Simulation summary

monoclinic TaNbMoSi6 (space group #3) by PBEsol → N(E) within ~0.2 eV of E_F 0.324 states/eV per atom
ordered In0.5Ga0.5Se, sheet, +0.75% equibiaxial in-plane strain by MACE-MPA-0 (machine-learned potential) → energy relative to the unstrained structure 0.916 meV per atom, mean in-plane stress (σ_xx + σ_yy)/2 (negative in compression) 0.565 N/m
tungsten ditelluride, sheet, uniaxial ΔL/L_0 = -1.6% along the in-plane direction orthogonal to a shortest lattice vector by HSE06@PBE (remark: doubtful: the step to a band edge, which was taken from another method's bands, may not hold here) → calculated lowest direct bandgap 1.883 eV
cubic indium suboxide (space group #224), external pressure of 2 GPa by RPBE → N(E) within ~0.2 eV of E_F 0.490 states/eV per atom
GeTi2O6 (space group C222) by MACE-MPA-0 (machine-learned potential) (remark: without LO-TO splitting) → highest phonon wavenumber at q = 0 (without LO–TO splitting) 925 1/cm
TiGe (space group F-43m) by r²SCAN → V/N 24.7 Å^3/atom
tetragonal ordered HfGe0.5Si0.5O4 (space group #82) by MACE-MPA-0 (machine-learned potential) (remark: without LO-TO splitting) → highest phonon wavenumber at q = 0 (without LO–TO splitting) 805 1/cm
orthorhombic Cd2TiO4 (space group #55), in the unit cell of Cd2SnO4 by SevenNet-l3i5 (machine-learned potential) (remark: without LO-TO splitting) → highest phonon wavenumber at q = 0 (without LO–TO splitting) 604 1/cm
cubic zinc telluride (space group #216), uniaxially strained by -0.8% along [001] by RPBE → energy relative to the unstrained structure 0.245 meV per atom, uniaxial normal stress (compression negative) -0.307 GPa
hcp palladium (space group #194) by CHGNet 0.3.0 (machine-learned potential) → min. optical phonon freq. at Γ (imag. as negative) 69.30 1/cm
orthorhombic SnGeSi (space group #44) by GFN1-xTB (tight binding) → V/N 25.7 Å^3/atom
zincblende zinc sulfide, biaxial ε_∥ = -2.4%, (001) plane by r²SCAN → hole effective mass (harmonic mean over directions) 0.394 m₀; vs measured: unstrained ZnS (zincblende, F-43m): hole mass = 0.59 m_e (300 K)
trigonal Hf2ZrSe3Te3 (space group #156), biaxial ε_∥ = -1%, (0001) plane by PBEsol → N(E) within ~0.2 eV of E_F 0.271 states/eV per atom
trigonal Hg3Zn3S5Se (space group #156), biaxial ε_∥ = -1%, (0001) plane by PBEsol → strain perpendicular to the (0001) plane 0.758 %
tetragonal Ti2CN (space group #123) by PBE → mean ρ_0 × λ over crystal directions 9.332 10⁻¹⁶ Ω m², ab-plane ρ × λ 9.442 10⁻¹⁶ Ω m², ρ_0λ along c 9.118 10⁻¹⁶ Ω m², Poisson's ratio (Voigt–Reuss–Hill average) 0.199, speed of sound (longitudinal, polycrystalline) 10.18 km/s, v_t (polycrystal) 6.237 km/s; vs measured: Ti2CN (alloy, Fm-3m): Poisson's ratio = 0.17 (sound velocity)
ScFeRh (space group Imma), +3% biaxial strain in the (001) plane by PET-OMat-S (machine-learned potential) → energy relative to the unstrained structure 13.86 meV per atom, half-trace of the in-plane stress tensor (compression negative) 4.724 GPa